[HSE06] Ba2CuSi2O7 (P-421m), at 6 GPa: cell length a = 8.196 Å, lattice parameter c = 5.154 Å, ρ_calc = 4.858 g/cm^3, average nearest-neighbour interatomic distance = 1.798 Å, distance from oxygen to the closest atom in its first coordination shell = 1.591 Å, first-shell O bond distance (max.) = 1.658 Å [lab value: Ba2CuSi2O7 (P-421m) at ambient pressure: a = 8.284, c = 5.313 Å (diffraction)]
[HSE06+D3] C8H20AuF6N4P (C2/m), at 2 GPa: cell length a = 12.03 Å, lattice parameter b = 6.755 Å, lattice parameter c = 8.312 Å, ρ_calc = 2.554 g/cm^3, average nearest-neighbour interatomic distance = 1.218 Å, distance from gold to the closest atom in its first coordination shell = 2.044 Å [lab value: C8H20AuF6N4P (C2/m): a = 12.255, b = 7.216, c = 8.599 Å (single crystal, 90 K, single-crystal X-ray diffraction, on the paper's own axes)]
[HSE06] Pb2SnSTe2 (I4/mmm), at 3 GPa: cell length a = 4.396 Å, lattice parameter c = 18.46 Å, ρ_calc = 7.637 g/cm^3, average nearest-neighbour interatomic distance = 2.990 Å, distance from lead to the closest atom in its first coordination shell = 2.877 Å, first-shell Pb bond distance (max.) = 3.250 Å
[HSE06] InGa6P7 (I-4m2, no. 119): cell length a = 3.898 Å, lattice parameter c = 38.75 Å, ρ_calc = 4.230 g/cm^3, average nearest-neighbour interatomic distance = 2.380 Å, distance from gallium to the closest atom in its first coordination shell = 2.365 Å, first-shell Ga bond distance (max.) = 2.374 Å
[PBEsol] LaPd2Al2 (P4/nmm, no. 129): cell length a = 4.392 Å, lattice parameter c = 9.976 Å, ρ_calc = 7.003 g/cm^3, average nearest-neighbour interatomic distance = 2.664 Å, distance from aluminum to the closest atom in its first coordination shell = 2.483 Å, first-shell Al bond distance (max.) = 2.542 Å [lab value: a = 4.439, c = 9.915 Å (tetragonal CaBe2Ge2 type, powder X-ray diffraction)]
[r2SCAN] NbW2Pt2Al4 (C222), at 4 GPa: cell length a = 4.734 Å, lattice parameter b = 8.433 Å, lattice parameter c = 6.867 Å, ρ_calc = 11.61 g/cm^3, average nearest-neighbour interatomic distance = 2.622 Å
[r2SCAN] Ru7Al3 (C2/m): cell length a = 12.53 Å, lattice parameter b = 4.318 Å, lattice parameter c = 5.196 Å, ρ_calc = 9.614 g/cm^3, average nearest-neighbour interatomic distance = 2.552 Å, angle β between the conventional lattice vectors a and c = 104.4 degrees
[HSE06] Cs2Rb2HgSb2 (R-3m, no. 166), biaxially strained by +1% in the (0001) plane: cell length a = 6.467 Å, lattice parameter c = 31.54 Å, ρ_calc = 3.841 g/cm^3, average nearest-neighbour interatomic distance = 3.358 Å, distance from antimony to the closest atom in its first coordination shell = 2.670 Å, first-shell Sb bond distance (max.) = 2.670 Å
[HSE06] K2NiF4-type Ca2SiO4 (I4/mmm, no. 139), under 8 GPa pressure: cell length a = 3.517 Å, lattice parameter c = 11.51 Å, ρ_calc = 4.018 g/cm^3, average nearest-neighbour interatomic distance = 1.915 Å, distance from silicon to the closest atom in its first coordination shell = 1.758 Å, first-shell Si bond distance (max.) = 1.797 Å [lab value: Ca2SiO4 (I4/mmm) at ambient pressure: a = 3.564, c = 11.66 Å (powder); Ca2SiO4 (phase not stated) at ambient pressure: density = 3.28 g/cm³ (293 K)]
[HSE06+D3] TeSe (P1, no. 1), +1% [100] uniaxial strain: cell length a = 4.480 Å, lattice parameter b = 4.514 Å, lattice parameter c = 10.69 Å, ρ_calc = 5.413 g/cm^3, average nearest-neighbour interatomic distance = 2.507 Å, distance from selenium to the closest atom in its first coordination shell = 2.375 Å
[r2SCAN] Pd2Zn3 (P-3m1, no. 164), biaxially strained by +1% in the (0001) plane: cell length a = 4.266 Å, lattice parameter c = 5.112 Å, ρ_calc = 8.429 g/cm^3, average nearest-neighbour interatomic distance = 2.531 Å, distance from zinc to the closest atom in its first coordination shell = 2.517 Å, first-shell Zn bond distance (max.) = 3.047 Å
[r2SCAN] Ruddlesden–Popper Sr4Cr3O10, biaxially strained by +0.8% in the (001) plane (remark: not the ground state): cell length a = 3.868 Å, lattice parameter c = 27.38 Å, ρ_calc = 5.404 g/cm^3, average nearest-neighbour interatomic distance = 2.064 Å, distance from oxygen to the closest atom in its first coordination shell = 1.845 Å, first-shell O bond distance (max.) = 1.951 Å
[HSE06] Sr2CN2F2 (P-3m1, no. 164): cell length a = 4.048 Å, lattice parameter c = 8.376 Å, ρ_calc = 3.537 g/cm^3, average nearest-neighbour interatomic distance = 1.957 Å
[PBEsol] Sc2MnZn (Cmmm, no. 65), spiral magnetic structure, 120° turn angle: cell length a = 4.502 Å, lattice parameter b = 4.513 Å, lattice parameter c = 6.608 Å, ρ_calc = 5.200 g/cm^3, average nearest-neighbour interatomic distance = 2.752 Å
[r2SCAN] KSc2Br6 (P-31m, no. 162): cell length a = 6.845 Å, lattice parameter c = 7.490 Å, ρ_calc = 3.324 g/cm^3, average nearest-neighbour interatomic distance = 2.767 Å
[r2SCAN] ordered HfSn0.5Ge0.5O4 (Immm, no. 71): cell length a = 6.245 Å, lattice parameter b = 6.647 Å, lattice parameter c = 6.697 Å, ρ_calc = 8.080 g/cm^3, average nearest-neighbour interatomic distance = 1.970 Å